Computed values

At the PET-OMat-S (machine-learned potential) level, Cu2HgSnS4 [C2] shows an energy relative to the I-42m order of 4.151 meV/atom.
According to rev-vdW-DF2, PtSi2 [Pnnm] (on the lattice of PtGe2) has a density of states within about 0.2 eV of the Fermi level of 0.406 states/eV per atom, a shear modulus (Hill average) of 51.86 GPa, a Young's modulus (Hill average) of 124.4 GPa, a Poisson's ratio (Hill average) of 0.200, a longitudinal speed of sound in a polycrystal of 4.287 km/s and a transverse speed of sound in a polycrystal of 2.626 km/s.
According to LDA, Mg3Cd2Zn3O8 [Cm] (at 12 GPa) has a mean electron effective mass of 0.21 electron masses.
At the PBEsol level, Ag3Rh3Ir6Al4 [Cm] (on the lattice of Ag3Rh3Co6Al4) shows a mean distance to the nearest neighbour of 2.496 Å and a mean distance from the Ir site to its first shell of neighbours of 2.664 Å.
According to HSE06, LaPt2As [I-42d] (remark: without LO-TO splitting) has a highest zone-center phonon frequency of 312 cm⁻¹.
According to HSE06, Sr3Li2Fe2O5Se2 [I4/mmm] has a net magnetic moment of 0.71 μB per atom.
In the lab, unstrained PuNi5 (P6/mmm) shows a volume of 13.62 Å³/atom (diffraction). At the PBEsol level, PuNi5 [P6/mmm] (+1% biaxial strain in the (0001) plane) shows a volume of 13.2 Å³ per atom.
At the mBJ level, ZrSnSi2O8 [I-4] (+3% biaxial strain in the (001) plane) shows a mean electron effective mass of 0.61 electron masses.
At the r2SCAN+D3(BJ)+SOC level, C6H3Br3 [C2/c] shows a volume of 16.1 Å³ per atom.
At the r2SCAN level, Mg2Hg2Se3S [Pm] shows a formation energy of -0.85 eV per atom.
According to MACE-MPA-0 (machine-learned potential), CoAuSn [I4/mmm] has a shear modulus (Hill average) of 21.03 GPa, a Young's modulus (Hill average) of 58.61 GPa, an elastic constant C11 of 129.8 GPa, an elastic constant C12 of 52.28 GPa, an elastic constant C13 of 82.98 GPa and an elastic constant C33 of 147.2 GPa.
At the HSE06 level, Hg3STe2 [C2] (C2 order with 48% unlike pairs) (remark: doubtful: a label or description may not fit the structure that was computed) shows an energy relative to the C2 order with 38% unlike pairs of 5.206 meV/atom.